First-principles data

As measured, GeP (C2/m) has a volume of 20.75 Å³/atom (90 K, diffraction). rVV10 gives GeP in No. 166 an atomic volume of 22.6 A^3/atom.

GGA-PBEsol predicts that MgZnV2O6 in Amm2 has an atomic volume of 13.9 A^3/atom.

GGA-PBEsol predicts that LaRh2NiGa4 in R-3m has an atomic volume of 16.6 A^3/atom.

GGA-PBEsol predicts that LaPdGe2Si in I4mm has an atomic volume of 19.1 A^3/atom.

GGA-PBEsol predicts that LaY3N4 in No. 221 has an atomic volume of 15.3 A^3/atom.

GFN1-xTB (tight binding) predicts that Ga3Al2AsP3Sb in No. 5 has an atomic volume of 23.1 A^3/atom.

Measurements on Te (P3121) find a volume of 33.99 Å³/atom (diffraction). SevenNet-0 (machine-learned potential) gives Te in No. 221 an atomic volume of 32.7 A^3/atom.

GGA-PBEsol gives ErAgSi in No. 189 an atomic volume of 19.2 A^3/atom.